DFT results

crystal; space group; system; experimental value; theory; remark; result
Ag3Sn; P6_3/mmc; -; Ag3Sn (Pmmn): volume = 18.49 Å³/atom (diffraction); PET-MAD-S 1.6 (machine-learned potential); -; volume 18.9 Å³ per atom
Ni3Sn2(10-11) surface; R-3m; slab thickness = 17.6 Å; -; DFT (r2SCAN); -; calculated band gap 0.00 eV
Ti3TaPt2Al6; Imm2; -; -; hybrid DFT (HSE06); -; density of states within about 0.4 eV of the Fermi level 0.428 states/eV per atom
SrEu3Mg4Bi8; Amm2; -; -; DFT (PBEsol); -; energy of formation -0.63 eV per atom
CdZnSi2As4; I-4; Au replacing Zn (AuZn), sublattice concentration 1/8; -; r²SCAN0; -; "calculated widest gap near the Fermi level 1.242 eV; largest spin moment on one atom 0.158 μB"
Sb6S4Te5; Cm; -; -; mBEEF; doubtful: the result may have an error that comes from the set-up or the analysis; hole mass (harmonic mean over directions) 0.250 m_e
InGa6As7; Imm2; Be replacing Ga (BeGa) (site 2 of 3), sublattice concentration 1/12; -; r²SCAN+D3(BJ)-ATM; -; substitution energy 0.82 eV
La6PtSe5(010) surface; C2/m; slab thickness = 6.4 Å; -; DFT (r2SCAN); -; "mean distance to the nearest neighbour 2.951 Å; distance between the film's outermost nuclei 4.363 Å; shortest distance between two atoms 2.845 Å"
CrGaSe3; P2_1/m; -; -; rVV10; -; "hole mass (harmonic mean over directions) 0.680 m_e; shear modulus (Hill average) 14.93 GPa; Young's modulus (Hill average) 38.47 GPa; largest spin moment on one atom 2.926 μB; Poisson's ratio (Hill average) 0.288"
Pt3In4; R-3m; Ga replacing In (GaIn) (7-fold site), sublattice concentration 1/16; -; DFT (r2SCAN); -; substitution energy -0.13 eV
monoclinic cesium tetraiodocadmate; P2_1/m; neutral vacant I site (VI) (5-fold site), 28-atom host supercell; -; SCAN+rVV10; doubtful; net spin moment of the cell 0.999 μB
Co2PtNi3; C2/m; neutral vacant Co site (VCo) (next to 6 Co and 6 Ni), 36-atom host supercell; -; DFT (PBEsol); -; "mean outward shift of the defect site's first shell of neighbours -0.001 Å; largest shift of a host atom 0.038 Å"
Rb4OBr2; I4/mmm; (100) surface, 8.1 Å film; -; LAK; -; ionization potential 2.24 eV
TiTaCN; R3m; (11-20) surface, 4.6 Å film; -; hybrid DFT (HSE06); -; work function 3.79 eV
CaF2 (calcium fluoride); P4_2/mnm; -; CaF2 (Fm-3m): volume = 13.59 Å³/atom (298 K, diffraction); PBE0; -; volume 16.0 Å³ per atom
RuRhAlSi; F-43m; (110) surface, 10.4 Å film; -; HSE12s; doubtful: it includes the strain energy of another functional's geometry; surface energy 1.80 J/m²
C14 Laves phase ScTc2; P63/mmc; (10-10) surface, 4.5 Å film; -; DFT (LDA); doubtful: it includes the strain energy of another functional's geometry; surface energy 2.73 J/m²
Pt3In2Sb; Cmcm; -; -; hybrid DFT (HSE06); -; density of states within about 0.4 eV of the Fermi level 0.310 states/eV per atom
Nb13Pd3; Amm2; -; -; DFT (r2SCAN); -; density of states within about 0.4 eV of the Fermi level 0.860 states/eV per atom
Cs2Na2MgCd3Sb4; Cm; -; -; SevenNet-0 (machine-learned potential); -; volume 35.1 Å³ per atom
YRhNiB2C; I-4m2; neutral C self-interstitial (C_{i}), vs. pure elements, 30 atoms/cell; -; hybrid DFT (HSE06); doubtful: it includes the strain energy of another functional's geometry; defect formation energy 2.43 eV
BaMgIn2Ga2; P-3m1; -; -; HSE12s; doubtful: it includes the strain energy of another functional's geometry; energy of mixing from BaMgGa4 and BaMgIn4 in the P6/mmm structure 20.97 meV/atom
Ta5Ru6Ni; Immm; -; -; DFT (PBEsol); -; volume 15.0 Å³ per atom
Ru2PtAl3; Cmmm; -; -; DFT (PBEsol); -; volume 13.4 Å³ per atom